First-principles data

crystal; symmetry; observed; functional; remark; mean atomic volume [Å³/atom]
rhombohedral Sr₂Mg₃Ga; R3̄m, #166; -; rMS-RPBEl; -; 29.8
CsLiSnBr4Cl2; C2; -; MACE-MPA-0+D3(BJ) (machine-learned potential); -; 35.2
monoclinic Ge₂TeS₂Se; Cm, #8; -; r2SCAN+D3(BJ); -; 30.1
Rb3YI6; R-3; -; r2SCAN+rVV10; -; 49.0
CrB-type ZrSi; -; volume = 17.49 Å³/atom (diffraction); r2SCAN meta-GGA; -; 17.6
tetragonal BaHgBiH; P4/nmm, #129; -; r2SCAN meta-GGA; -; 26.2
orthorhombic RbKCsTiOF₅; Imm2, #44; -; HSE06 hybrid DFT; -; 21.5
Y2B; R-3m; -; PET-OMat-S (machine-learned potential); doubtful: it relaxed to a cell whose proportions differ from the given one's by over 8%; 25.9